HSE gives chalcopyrite zinc tin diphosphide [I-42d] an elastic constant C33 of 114 GPa, an elastic constant C44 of 55.8 GPa and an elastic constant C66 of 55.1 GPa.
r²SCANh gives CsCl-type TmCd an elastic constant C33 of 92.1 GPa, an elastic constant C44 of 55.0 GPa and an elastic constant C66 of 55.0 GPa.
BEEF-vdW predicts that hexagonal Laves phase YOs2 has a volume of 18.2 Å³ per atom.
revPBE+D3 predicts that rubidium iron molybdate [P-3m1] (remark: D3 may have made this false; the highest polar mode's) has a TO phonon at Γ of 927 cm⁻¹.
an optimally tuned hybrid with spin-orbit coupling gives jalpaite (Ag3CuS2) (single point on the r2SCAN geometry) a calculated least direct gap of 0.95 eV. As measured, Ag3CuS2 (I41/amd) has an optical gap of 1.05 eV (at room temperature, by diffuse reflectance, on a powder).
MS2 predicts that CuV2S4 [Fd-3m] has a lattice constant a of 9.878 Å. When it is measured, a = 9.824 Å (spinel).
LDA predicts that LuCo3B2 [P6/mmm] has a volume of 10.0 Å³ per atom. Experiment gives LuCo3B2 (P6/mmm) a volume of 10.77 Å³/atom (diffraction).
r²SCAN+rVV10 predicts that aluminium has an isotropic shear modulus of 44.3 GPa, an isotropic Young's modulus of 115 GPa, an isotropic Poisson's ratio of 0.297, an elastic constant C11 of 146 GPa, an elastic constant C12 of 68.7 GPa and an elastic constant C13 of 68.7 GPa. Experimentally, it has a shear modulus of 26 GPa (bulk), a Young's modulus of 69 GPa (bulk), a Poisson's ratio of 0.33 (fcc), a C11 of 106.8 GPa (fcc, 298 K) and a C12 of 60.7 GPa (fcc, 298 K).
LDA gives Tl3CuNb2Se12 [P21/c] a volume of 24.5 Å³ per atom. Experiment gives it a volume of 26.09 Å³/atom (175 K, diffraction).
MS2 predicts that cryolite-type potassium hexafluoroyttrate [P21/c] has a volume of 18.6 Å³ per atom.
GGA-PBEsol gives BaGd2ZnO5 [Pnma] (remark: of the electrons alone, at long wavelengths) a refractive index of 2.22 and a birefringence of 0.0326.
r²SCAN0 gives perovskite KMgF3 [Pm-3m] (remark: the highest of several) a LO phonon at Γ of 579 cm⁻¹.
optB88-vdW predicts that LHO pyrochlore has a lattice constant a of 10.800 Å. In the lab, La2Hf2O7 (Fd-3m) shows a = 10.78 Å (pyrochlore).
r²SCAN+D4 predicts that cadmium(II) telluride has a volume of 34.8 Å³ per atom. In the lab, CdTe (F-43m) shows a volume of 34.01 Å³/atom (diffraction).
r²SCAN with independent particles and HSE06's gap, where absorption reaches 1 per μm gives CZSiS [Pmn21] (single point on the r2SCAN geometry) a calculated optical gap of 2.94 eV. In experiments on Cu2ZnSiS4 (Pmn21), the optical gap is 3.25 eV (orthorhombic wurtz-stannite, optical band edge).
GGA-PBEsol gives BaHgSe2 [Pmc21] a calculated least direct gap of 0.90 eV. In experiments on it, the band gap is 1.56 eV (optical diffuse reflectance spectroscopy).